Calculations on Cd$_{2}$Sc (space group P6/mmm) (at 3 GPa) with DFT-PBEsol (remark: without LO-TO splitting) yield a highest Γ-point phonon frequency of 182 cm-1.
With SevenNet-l3i5 (machine-learned potential), we obtain for CsLaTi2Te6 (space group P-6m2) (remark: without LO-TO splitting) a highest Γ-point phonon frequency of 233 cm-1.
As measured, C (Fd-3m) has a highest zone-centre phonon of 1332 cm⁻¹ (diamond, single crystal, Raman). Calculations on carbon (space group Fd$\bar{3}$m) with DFT-r2SCAN (remark: without LO-TO splitting) yield a highest Γ-point phonon frequency of 1323 cm-1.
Calculations on AlPtMo$_{6}$ (space group Pm$\bar{3}$) with PET-OMat-S (machine-learned potential) (remark: without LO-TO splitting) yield a highest Γ-point phonon frequency of 333 cm-1.
Measurements on CsCl (Pm-3m) find a highest zone-centre phonon of 101 cm⁻¹ (film, far-infrared transmission). Calculations on rock-salt CsCl (space group Fm-3m) (at 3 GPa) with PET-MAD-S 1.6+D3(BJ) (machine-learned potential) (remark: without LO-TO splitting) yield a highest Γ-point phonon frequency of 145 cm-1.
With PET-OMat-S (machine-learned potential), we obtain for ScInTl$_{2}$F$_{6}$ (space group Fm$\bar{3}$m) (remark: without LO-TO splitting) a highest Γ-point phonon frequency of 487 cm-1.
As measured, Cs2SnBr6 (Fm-3m) has a highest zone-centre phonon of 222 cm⁻¹ (298 K, nu3 (t1u) mode). Calculations on cesium hexabromostannate (space group Fm$\bar{3}$m) with DFT (LDA) (remark: without LO-TO splitting) yield a highest Γ-point phonon frequency of 216 cm-1.
Calculations on a nanosheet of hafnium diselenide (in-plane ε$_{xx}$ = ε$_{yy}$ = +1.6%) with SevenNet-0+D3(BJ) (machine-learned potential) (remark: without LO-TO splitting) yield a highest Γ-point phonon frequency of 202 cm-1.